First-principles data

MnSiO3 in P2_1/c | PBE+U | mean atomic volume 12.2 Å³/atom; vs lab value: volume 11.39 Å³/atom (diffraction)
orthorhombic K3SbS4 | PBE | frequency of the highest optical mode at Γ with LO–TO splitting 371 cm^-1